r²SCAN gives Ti4Ag (space group I4/mmm) a formation energy of 0.01 eV per atom. GGA-PBEsol predicts that orthorhombic NaAcPb₂Se₃S (space group Immm) has a formation energy of -1.15 eV per atom. HSE gives tetragonal IrPd₂NiGe₂ (space group P4̄m2) a density of states within about 0.2 eV of the Fermi level of 0.260 states/eV per atom. LDA predicts that rock-salt InP (space group Fm3̄m) (ε_biax = +0.5% in the (110) plane) has a volume of 19.9 Å³ per atom. As measured, unstrained InP (F-43m) has a volume of 25.41 Å³/atom (diffraction). RPA@r²SCAN predicts that tetragonal NbPt (space group P4/mmm) has a formation energy of -0.69 eV per atom. AM05 gives MgSc3Ir2 (space group P4/mmm) a formation energy of -0.68 eV per atom. PET-OMAD-S (machine-learned potential) predicts that tetragonal Li₂Mg₂AsP (space group P4̄m2) (superlattice with a 2 + 2 repeat) has a formation energy of -0.75 eV per atom. r²SCAN+D4 gives RbCsGaF5 (space group Pmmm) (remark: without LO-TO splitting) a highest zone-center phonon frequency of 515 cm⁻¹. r²SCAN-L predicts that monoclinic CsAlS₂ (space group C2/c) has a hole mass (harmonic mean over directions) of 2.023 m_e. r²SCAN+D3(BJ) predicts that orthorhombic AuF₂ (space group Cmce) (under uniaxial strain of -1% in the [001] direction) has a volume of 15.1 Å³ per atom. GGA-PBEsol predicts that trigonal LiAlTe₂ (space group P3̄m1) has a volume of 23.5 Å³ per atom. r²SCAN gives trigonal Li₂PbF₆ (space group P3̄1m) a formation energy of -2.66 eV per atom. r²SCAN gives monoclinic Ga₅N₄Sb (space group Cm) (remark: doubtful) a density of states within about 0.2 eV of the Fermi level of 0.094 states/eV per atom. MACE-MPA-0 (machine-learned potential) predicts that trigonal In₄P₃Sb (space group P3m1) has an elastic constant C44 of 20.15 GPa, a Poisson's ratio (Hill average) of 0.328, a Vickers hardness (empirical estimate) of 3.303 GPa, a longitudinal speed of sound in a polycrystal of 4.193 km/s, a transverse speed of sound in a polycrystal of 2.122 km/s and an elastic Debye temperature of 231.0 K. r²SCAN-L predicts that CdHgZn3S5 (space group R3m) (remark: doubtful: it includes the strain energy of another functional's geometry) has a formation energy of -0.72 eV per atom. MACE-MPA-0 (machine-learned potential) predicts that rhombohedral MnFe₂Zn₄ (space group R3̄m) (remark: without LO-TO splitting) has a highest zone-center phonon frequency of 213 cm⁻¹. GGA-PBEsol gives Ti2Ag2InGa (space group P-6m2) a bulk modulus of 118 GPa. r²SCAN gives orthorhombic Sn₅S₂Se₃ (space group Immm) a density of 5.680 g/cm³, a mean distance to the nearest neighbour of 2.934 Å, a lattice constant a of 4.195 Å, a lattice constant b of 5.945 Å, a lattice constant c of 20.97 Å and a mean distance from Sn to its 6 nearest neighbours of 2.969 Å. mBJ predicts that trigonal Sc₂In₃Ga₃N₈ (space group P3m1) has a computed smallest direct gap of 1.594 eV. GGA-PBEsol gives orthorhombic CsAuMgTe₂ (space group Cmme) (ε_biax = -1.5% in the (010) plane) a volume of 33.8 Å³ per atom. HSEsol+SOC predicts that LuF3 (space group Pm-3m) (started as R-3c) has a computed band gap of 8.73 eV. HSE predicts that triclinic WNb₄ (space group P1̄) has a volume of 17.3 Å³ per atom. GGA-PBEsol predicts that monoclinic BeZnCdTe₃ (space group Cc) has a static dielectric constant of 11.0. r²SCAN+SOC gives orthorhombic Cs₂TlCl₃ (space group Immm) a mean electron effective mass of 1.00 electron masses.